Calculated properties

RuSbP (Pmn21) by DFT-HSE06 -> computed direct gap Eg,dir 1.354 eV
LiTiPb2O6 (R3) by DFT-PBEsol (remark: without LO-TO splitting) -> highest Γ-point phonon frequency 630 1/cm
Pd7AuIn4 (P-6m2) by SCAN -> computed energy gap 0.00 eV
Ru3Co2NiAl2 (P4/mmm) by DFT-r2SCAN -> density of states within about 0.2 eV of the Fermi energy 0.706 states/eV per atom, spin polarisation near the Fermi level -18.66 %, largest atomic spin magnetic moment 2.118 Bohr magnetons
Ba5Ga5Sn (P-6m2), +1.2% (0001) biaxial strain by DFT-r2SCAN -> a-axis lattice constant 6.069 Å, c-axis lattice parameter 10.91 Å, mass density 5.506 g/cc, mean NN distance 3.138 Å, shortest Ba–neighbor distance in the first coordination shell 3.504 Å, longest Ba–X distance (X = first-shell neighbor) 4.472 Å [observed: unstrained Ba5Ga5Sn (P-6m2): a = 5.995, c = 10.86 Å (diffraction)]
CoCu3 (Pmmn) by DFT-r2SCAN (remark: not the ground state; doubtful: the cell isn't fully relaxed) -> magnetic moment per atom 0.47 Bohr magnetons per atom
ordered WSe1.6Te0.4 (P3m1), in the Pt5Se8Te2 lattice by DFT (LDA) -> computed energy gap 0.00 eV
Ti3MoCo2Si3 (Amm2), +2% (001) biaxial strain by DFT-r2SCAN -> longest Co–X distance (X = first-shell neighbor) 2.394 Å, εzz (z normal to the (001) plane) -1.377 %
Ti3TaIn2C2 (P3m1) by DFT-HSE06 -> density of states within about 0.2 eV of the Fermi energy 0.230 states/eV per atom, polycrystalline shear modulus in the Voigt-Reuss-Hill approximation 115.3 GPa, modulus of elasticity (Hill average) 278.2 GPa, C11 333.0 GPa, C12 83.81 GPa, C13 77.00 GPa
Pt2PdNi3 (P2/m) by DFT (LDA) -> density of states within about 0.2 eV of the Fermi energy 1.677 states/eV per atom, spin polarisation near the Fermi level -50.11 %, largest atomic spin magnetic moment 0.693 Bohr magnetons
ordered Ga0.625Al0.375P (Amm2) by PET-OMAD-S (machine-learned potential) -> volume 20.2 Å³ per atom
Pt5Ni4Au (P4/mmm) by PET-OMat-S (machine-learned potential) -> C44 71.35 GPa, polycrystalline Poisson's ratio ν (Hill average) 0.356, longitudinal sound speed in the polycrystalline material 4.167 km/s, transverse sound velocity vt of the polycrystalline aggregate 1.967 km/s, Debye temperature from elastic constants 273.5 K
Pd2Co3Pt2Ni (I-4m2) by EAM (force field) -> compression modulus 217 GPa
Pb2STe (R3m), R3m order with 38% unlike pairs by DFT-r2SCAN -> computed energy gap 0.83 eV
Rb2CaSe2O8 (R-3m), -0.75% biaxial strain in the (0001) plane by DFT-PBEsol -> electron effective mass m* 0.50 m₀
HfPd8 (I4/mmm), +1% [001] uniaxial strain by DFT-r2SCAN -> mean transverse strain ε_trans -0.407 %